First-principles data

We ran r2SCAN meta-GGA on PtPdTe2SeS [Pm] (2 + 2 superlattice) and found that its electronic density of states near the Fermi level (within about 0.4 eV) is 0.331 states/eV per atom.
We ran DFT (PBEsol) on Hf2SiGeO8 [No. 65] (1 + 1 superlattice) and found that its hole effective mass (harmonic mean over directions) is 1.670 mₑ.
When Cu [Fm-3m] is calculated with DFT (PBEsol), the cell volume per atom is 11.3 Å3/atom. As measured, Cu (Fm-3m) has a volume of 11.58 Å³/atom (diffraction).
We ran DFT (PBEsol) on NiCuIn [No. 156] and found that its electronic density of states near the Fermi level (within about 0.4 eV) is 0.633 states/eV per atom.
When Mo2TeSSe2 [No. 160] (1 + 1 superlattice) is calculated with r²SCAN+rVV10, the calculated VBM–CBM gap is 0.39 eV.
We ran DFT (PBE) on BaAgBi [No. 194] and found that its elastic modulus C44 is 19.15 GPa, its ν (Hill average) is 0.239, its polycrystalline P-wave velocity is 2.922 km/s, its transverse wave speed c_T in a polycrystalline solid is 1.712 km/s and its θ_D from the mean sound velocity is 173.9 K. In the lab, it shows a Debye temperature of 173 K (single crystal, calorimetric, low-temperature Cp/T fit with T^3 and T^5 terms).
We ran MACE-MPA-0 (machine-learned potential) on Ti2TaNbCu2Ru2 [Pmm2] (2 + 2 superlattice) and found that its cell volume per atom is 15.0 Å3/atom.
We ran HSE06 hybrid DFT on Ga2CO [No. 160] and found that its calculated VBM–CBM gap is 0.00 eV.